Simulation summary

| formula | symmetry | lab value | functional | remark | E_f [eV atom⁻¹] |
|---|---|---|---|---|---|
| zinc metastannate | #30 | - | r²SCAN | - | -1.68 |
| BeZnTeSe | Pmc21 | - | GGA-PBEsol | - | -0.50 |
| CsK2HSe2O8 | #8 | - | MACE-MPA-0 (machine-learned potential) | - | -1.42 |
| LaGa3Al4O12 | #8 | - | r²SCAN | - | -2.76 |
| In2AlPAs2 | #6 | - | GGA-PBEsol | - | -0.28 |
| Ta3Al2 | #127 | - | DFT-LDA | doubtful: it includes the strain energy of another functional's geometry | -0.19 |
| Cd2MnNbO6 | #5 | - | GGA-PBEsol | not the ground state | -1.79 |
| ordered CaAs1.75P0.25 | #8 | - | r2SCAN+rVV10 | doubtful: it includes the strain energy of another functional's geometry | -0.86 |
| SrCaTi2F12 | #166 | - | HSE | - | -3.75 |
| MnNiS4 | #74 | - | BEEF-vdW | not the ground state; doubtful: it includes the strain energy of another functional's geometry | -0.41 |
| MgGa2GeO6 | C2/c | - | r²SCAN | - | -2.09 |
| AuBe5-type UNi5 | - | formation enthalpy -237.2 kJ/mol (295 K, solution calorimetry in liquid aluminium) | r²SCAN | - | -0.21 |
| CrCo3 | #139 | - | r²SCAN | doubtful | 0.24 |
| Ta3TiC2Sn2 | #156 | - | r²SCAN | - | -0.52 |
| Sc2TaC2 | #15 | - | HSE | - | -0.75 |
| YbAgGe | P-62m | - | TPSS | doubtful: it includes the strain energy of another functional's geometry | -0.55 |
| Ti3NbMo2Al4 | P1 | - | r²SCAN | - | -0.31 |
| Sc4TaP5 | #71 | - | vdW-DF2 | - | -1.30 |
| Mg3Zr3Sc | #63 | - | SOGGA11 | - | -0.04 |
| Li3PrSb2 | #164 | - | r²SCAN | - | -1.02 |
| Re3S3Se2Te | #8 | - | vdW-DF2 | doubtful: it includes the strain energy of another functional's geometry | -0.09 |
| WSSe | Pnnm | - | r2SCAN+D3(BJ) | - | -0.80 |
| TiHfZrTaSe8 | P2/m | - | DFT-LDA | doubtful: it includes the strain energy of another functional's geometry | -1.12 |
| Zr2Hf4SeS | #38 | - | DFT-LDA | doubtful: it includes the strain energy of another functional's geometry | -0.80 |